formula; symmetry; system; theory; calculated band gap [eV]; lab value
PbSn2O3; P21/m; 2D slab, 2-layer slab; PBE+D3(BJ); 1.05; -
beta-Ge3N4; P63/m; (0001) surface, 4.6 Å film; DFT-PBE; 0.36; -
Na4SiGeO6; Cm; -; DFT (LDA); 3.24; -
ScNbO4; C2/c; -; DFT-HSE06; 4.88; ScNbO4 (monoclinic wolframite-type, P2/c): band gap 4.8 eV (powder, UV-vis diffuse reflectance)
MgZnO2(11-20) surface; R-3m; film thickness 6.0 Å; HSE06@PBE; 2.79; Mg0.5Zn0.5O (alloy): band gap 4.5 eV (film)
Na3P; Immm; -; PBE0@PBE; 1.91; -
Cd2ZnTe3(11-20) surface; P3m1; film thickness 6.9 Å; DFT-PBE; 1.53; -
Al2CO; P-6m2; (11-20) surface, 8.6 Å film; HSE06@PBE; 3.29; -